First-principles data

| Crystal | Symmetry | System | experiment | Functional | Mean atomic volume [Å³/atom] |
|---|---|---|---|---|---|
| cubic RhAuCd<sub>2</sub> | Fm-3m | - | - | r2SCAN | 17.3 |
| triclinic NiAuF<sub>6</sub> | P-1 | - | - | r²SCAN+U | 14.0 |
| tetragonal VNi<sub>3</sub>P | P4/nmm | - | - | r²SCAN+rVV10 | 11.0 |
| rhombohedral LiMn<sub>2</sub>ReO<sub>6</sub> | R3 | - | - | PBE+U | 11.3 |
| Cs2KP | Pmmn | - | - | r²SCAN+rVV10 | 37.5 |
| orthorhombic LiPF<sub>6</sub> | Cmc2<sub>1</sub> | - | - | r2SCAN | 11.9 |
| orthorhombic RbSbF<sub>6</sub> | Cmcm | - | - | PBE | 30.7 |
| KP₃Zn₄ | R-3m, no. 166 | - | volume 20.19 Å³/atom (200 K, diffraction) | r2SCAN | 19.9 |
| hexagonal HfOsB | P-62m | - | - | r2SCAN | 13.1 |
| rhombohedral SrMg<sub>4</sub>Se<sub>5</sub> | R-3m | - | - | r2SCAN | 22.4 |
| ScPtBe | Pnma | no spin | - | r2SCAN | 14.9 |
| tetragonal LaRe<sub>4</sub>B<sub>4</sub> | P4<sub>2</sub>/n | - | - | PBE | 13.3 |
| Li5Co3Mn2O10 | C2 | - | - | r2SCAN | 8.5 |
| orthorhombic LaVO<sub>2</sub>N | P2<sub>1</sub>2<sub>1</sub>2<sub>1</sub> | - | - | PBEsol | 11.4 |
| cubic La<sub>3</sub>Ga | Pm-3m | - | - | r2SCAN | 30.0 |
| orthorhombic Sr<sub>3</sub>Cr<sub>2</sub>O<sub>5</sub> | Immm | - | - | r2SCAN | 14.3 |
| rhombohedral Li<sub>2</sub>Mg(CO<sub>3</sub>)<sub>2</sub> | R-3 | - | - | PBE0 | 9.3 |
| HgK₂SnTe₄ | I-42m, no. 121 | - | - | r²SCAN+rVV10 | 33.8 |
| tetragonal KCuGaF<sub>6</sub> | P4mm | - | KCuGaF6 (P21/c): volume 13.52 Å³/atom (diffraction) | r2SCAN | 13.8 |
| tetragonal GdIr<sub>4</sub>B<sub>4</sub> | P4<sub>2</sub>/n | - | - | PBE | 12.9 |
| orthorhombic Cs<sub>4</sub>PtCrSe<sub>4</sub> | Pmmn | - | - | PBE | 33.9 |
| cubic HfN | Pm-3m | - | HfN (Fm-3m): volume 11.53 Å³/atom (diffraction) | r2SCAN | 14.3 |
| rhombohedral DyPtAuIn | R-3m | - | - | PBE | 20.6 |
| hexagonal LiTcO<sub>4</sub>·3H<sub>2</sub>O | P6<sub>3</sub>mc | - | - | r²SCAN+rVV10 | 9.3 |
| CrV2O4 | I41/amd | - | - | r²SCAN+U | 10.7 |
| triclinic K<sub>3</sub>TaSe<sub>6</sub> | P1 | spin-unpolarized | - | r2SCAN | 32.6 |
| hexagonal Nb<sub>2</sub>Co<sub>3</sub>Ni | P6<sub>3</sub>/mmc | spin-unpolarized | - | r2SCAN | 12.5 |
| Rb2NaIO5 | I4mm | - | - | PBE | 18.8 |
| MnTiF6 | R-3 | - | - | r²SCAN+U | 14.0 |
| orthorhombic GdPtBe | Pnma | - | - | r2SCAN | 17.8 |
| AgHg4O4F | C2/c | - | - | r²SCAN+rVV10 | 14.8 |
| monoclinic Na<sub>2</sub>GeSi | C2/c | spin-unpolarized | - | r2SCAN | 24.1 |